HSE06+D3(BJ)-ATM run on Al2O3 (Pbcn) finished: calculated smallest direct gap = 7.409 eV [lab value: Al2O3 (α, R-3c): band gap 8.8 eV (300 K)]
DFT-PBEsol run on zinc orthosilicate (I4/mmm) finished: calculated smallest direct gap = 2.073 eV [lab value: Zn2SiO4 (willemite, R-3): band gap 5.4 eV]
HSE06@PBE run on Zr3Hf2S10, two-dimensional (2D) nanosheet, both in-plane lattice constants changed by -2.4% finished: calculated smallest direct gap = 1.926 eV
DFT-PBE run on thortveitite-type indium pyrosilicate, (100) biaxial strain, ε = -1.5% finished: calculated smallest direct gap = 3.280 eV
HSE06@PBE run on Zr3Ge3N8 (R3) finished: calculated smallest direct gap = 3.527 eV
DFT-PBEsol run on tungstia (P4/nmm) finished: calculated smallest direct gap = 0.542 eV [lab value: WO3 (P21/c): smallest direct gap 3.5 eV (direct optical gap, photoelectrochemical)]
PBE0@PBE run on ilmenite-type ZnSnO3 (R-3) finished: calculated smallest direct gap = 4.258 eV [lab value: band gap 3.7 eV (powder, optical absorption)]
HSE06@PBE run on CdZn3S4 (P-43m) finished: calculated smallest direct gap = 2.926 eV [lab value: Cd0.25Zn0.75S (alloy, P63mc): band gap 3.2 eV (film, optical absorption)]